DFT results

At the DFT (r2SCAN) level, Dy10GeSi9O34 in Cm shows a ρ_calc of 5.79 g/cm3.
At the DFT (r2SCAN) level, Nb6Ta3Zr6NaN12S6 in P-62m shows a ρ_calc of 7.08 g/cm3, an E_compound − E_competing phases of 118 meV atom⁻¹, a cohesion energy of 6.57 eV/atom and an electronic DOS g(EF) of 0.34 per eV per atom.
At the r2SCAN+rVV10 level, Sr4SbTe2Br in I4/mmm shows a ρ_calc of 4.61 g/cm3, an E_compound − E_competing phases of 10 meV atom⁻¹ and a cohesion energy of 4.02 eV/atom.
At the DFT (r2SCAN) level, A-type Y2O3 in P-3m1 shows a ρ_calc of 5.54 g/cm3 and a cohesion energy of 7.16 eV/atom. When Y2O3 (Ia-3) is measured, the density is 5.01 g/cm³ (298 K) and the cohesive energy is 7.21 eV per atom (with the zero-point motion left in, extrapolated to 0 K, from enthalpies of formation and atomisation).
At the DFT (r2SCAN) level, CdAgHf4Mg2Na2B10 in P3m1 shows a ρ_calc of 7.22 g/cm3, an E_compound − E_competing phases of 56 meV atom⁻¹, a cohesion energy of 5.49 eV/atom and an electronic DOS g(EF) of 0.14 per eV per atom.
According to DFT (r2SCAN), SiTe2 in Ibam has a ρ_calc of 4.17 g/cm3, an E_compound − E_competing phases of 25 meV atom⁻¹ and a cohesion energy of 3.15 eV/atom. In the lab, SiTe2 (CdI2 type, P-3m1) shows a density of 4.39 g/cm³ (pycnometry).
At the r2SCAN+rVV10 level, ZrSc4N5 in Immm shows a ρ_calc of 4.96 g/cm3, an E_compound − E_competing phases of 4 meV atom⁻¹, a cohesion energy of 6.93 eV/atom and an electronic DOS g(EF) of 0.14 per eV per atom.
According to DFT (r2SCAN), Ni5Si3 in P-1 has a ρ_calc of 7.06 g/cm3, an E_compound − E_competing phases of 20 meV atom⁻¹, a cohesion energy of 5.14 eV/atom and an electronic DOS g(EF) of 0.45 per eV per atom.
At the DFT (r2SCAN) level, Al8Be8Ir16H in Fmm2 (without spin polarization) shows a ρ_calc of 14.30 g/cm3, a cohesion energy of 6.12 eV/atom and an electronic DOS g(EF) of 0.187 per eV per atom.
According to DFT (r2SCAN), YNaCs2H3F3 in R3m has a ρ_calc of 3.82 g/cm3, an E_compound − E_competing phases of 37 meV atom⁻¹ and a cohesion energy of 3.61 eV/atom.
According to r2SCAN+rVV10, TlCu2Te2 in I4/mmm has a ρ_calc of 8.03 g/cm3, an E_compound − E_competing phases of -28 meV atom⁻¹, a cohesion energy of 3.31 eV/atom and an electronic DOS g(EF) of 0.33 per eV per atom.
At the DFT (r2SCAN) level, Nb2O5 in C2 shows a ρ_calc of 4.46 g/cm3, an E_compound − E_competing phases of 8 meV atom⁻¹ and a cohesion energy of 6.75 eV/atom. In the lab, Nb2O5 (phase not stated) shows a density of 4.47 g/cm³ (given as specific gravity) and a cohesive energy of 6.85 eV per atom (atomization enthalpy at 298 K, from measured heats, thermochemical cycle).